Computed values

AuBaBi (P6_3/mmc) by r²SCAN+rVV10 → mean atomic volume 32.2 Å3/atom; vs experiment: volume 31.84 Å³/atom (diffraction)
BaS2Y (R-3m) by DFT (r2SCAN) → net magnetization 0.00 μB per atom
(011)-oriented As16GaIn13LiMgMn surface (C2) by DFT (r2SCAN) (remark: on the MgIn3As4 side of (011), with the saddle 0.16 eV below the gas) → energy barrier for dissociating gaseous H2O on the surface (r²SCAN) 0.00 eV
Be2HgTe5Zn2 (I-4m2) by hybrid DFT (HSE06) → calculated E_g 1.98 eV
Mg10Mn3O16 (C2/m) by r²SCAN+U → mass density 3.79 g/cc, decomposition energy (negative if stable) 17 meV atom⁻¹
BaBiO6TeTl (F-43m) by G₀W₀@r²SCAN (with r²SCAN's spin-orbit coupling added) → calculated lowest direct G₀W₀ quasiparticle gap including SOC 3.10 eV, lowest direct bandgap relative to the fundamental bandgap (one-shot GW with spin-orbit interaction) 0.42 eV
BeCdS4Zn2 (I-42m) by hybrid DFT (HSE06) → calculated E_g 3.53 eV
Ga3LaPd2 (P6/mmm) by DFT (r2SCAN) → net magnetization 0.00 μB per atom
YMgAu2Sn2 (P-4m2) by DFT (r2SCAN) → formation energy per atom -0.68 eV per atom
GeMgNiO4 (Imma) by r²SCAN+U → largest atomic magnetic moment 1.69 Bohr magnetons, saturation magnetisation μ_0M_s 0.00 T, E(lowest non-FM order) − E(FM) -8 meV per magnetic atom
MoBe3 (P63/mmc) by DFT (r2SCAN) → mean atomic volume 9.8 Å3/atom
La2ReH6 (Fm-3m) by DFT (r2SCAN) → shear modulus 8 GPa, elastic modulus 24 GPa